First-principles data

scheelite-type calcium molybdate (I4_1/a, tetragonal) | r2SCAN | cell volume per atom 13 Å³/atom [experiment: volume 12.99 Å³/atom (298 K, diffraction)]
CuHgSe2 (I-42d) | r2SCAN | cell volume per atom 24 Å³/atom
Sn2Hg3Sr3 (Cmcm, orthorhombic) | r2SCAN | cell volume per atom 30 Å³/atom
InAu6Mg3 (P2_1/m, monoclinic) | PBEsol | cell volume per atom 18 Å³/atom
La5SrSe8 (I-4, tetragonal) | r2SCAN+rVV10 | cell volume per atom 27 Å³/atom
AlScMgO4 (R3m, rhombohedral) | r2SCAN+rVV10 | cell volume per atom 11 Å³/atom
Pd2As (Cmc2_1, orthorhombic) | r2SCAN | cell volume per atom 16 Å³/atom [experiment: volume 14.98 Å³/atom (diffraction)]
molybdenum borocarbide (Cmcm, orthorhombic) | r2SCAN | cell volume per atom 10 Å³/atom
Zn4Cu4Sr3 (Immm, orthorhombic) | r2SCAN+rVV10 | cell volume per atom 21 Å³/atom
ZrHf3O8 (P1, triclinic) | r2SCAN | cell volume per atom 11 Å³/atom
ZnWN2 (P63mc) | r2SCAN+rVV10 | cell volume per atom 10 Å³/atom
Cd3Ag5 (Cmmm, orthorhombic) | r2SCAN+rVV10 | cell volume per atom 18 Å³/atom
SrMg7Hg8O16 (C2/m) | B3LYP | cell volume per atom 15 Å³/atom
Sn2Na2Se3 (I2_13, cubic) | r2SCANh | cell volume per atom 28 Å³/atom
InSbO4 (Cmmm) | r2SCAN+rVV10 | cell volume per atom 12 Å³/atom
KSO2Br (Pmmn, orthorhombic) | r2SCAN+rVV10 | cell volume per atom 22 Å³/atom
SnCu2CaSe4 (I-4, tetragonal) | r2SCAN | cell volume per atom 26 Å³/atom
α-titanium monoxide | r2SCAN | cell volume per atom 11 Å³/atom [experiment: volume 10.80 Å³/atom (diffraction)]
Rh15Te16 (P2/m, monoclinic) | r2SCAN | cell volume per atom 21 Å³/atom
SnZn2SiN4 (Pmn2_1, orthorhombic) | r2SCAN+rVV10 | cell volume per atom 12 Å³/atom
GaSc2Te (P6_3/mmc, hexagonal) | LDA | cell volume per atom 22 Å³/atom
CdBe15Ge16P32 (P-4, tetragonal) | HSE06 | cell volume per atom 18 Å³/atom
Rh4Mg4La3 (Immm, orthorhombic) | r2SCAN | cell volume per atom 22 Å³/atom
FeSi3 (P2_1/m, monoclinic) | r2SCAN | cell volume per atom 14 Å³/atom
Ga4Nb5 (P6_3/mcm, hexagonal) | LDA | cell volume per atom 16 Å³/atom [experiment: volume 16.60 Å³/atom (diffraction)]
RhNi3Si2 (Pmc2_1, orthorhombic) | r2SCAN | cell volume per atom 11 Å³/atom
orthorhombic perovskite lanthanum scandate | HSE06 | cell volume per atom 13 Å³/atom [experiment: volume 13.31 Å³/atom (diffraction)]
Sn2OF5 (C2/m) | r2SCAN+rVV10 | cell volume per atom 14 Å³/atom [experiment: volume 14.19 Å³/atom (293 K, diffraction)]
lanthanum stannate (P2_1/c, monoclinic) | r2SCAN+rVV10 | cell volume per atom 15 Å³/atom
VTi2O4 (Fdd2, orthorhombic) | r2SCAN+U | cell volume per atom 11 Å³/atom
Ag16Ga15AlSe24S8 (P1) | HSE06 | cell volume per atom 24 Å³/atom
layered LiFeO2 (R-3m) | r2SCAN+U | cell volume per atom 9 Å³/atom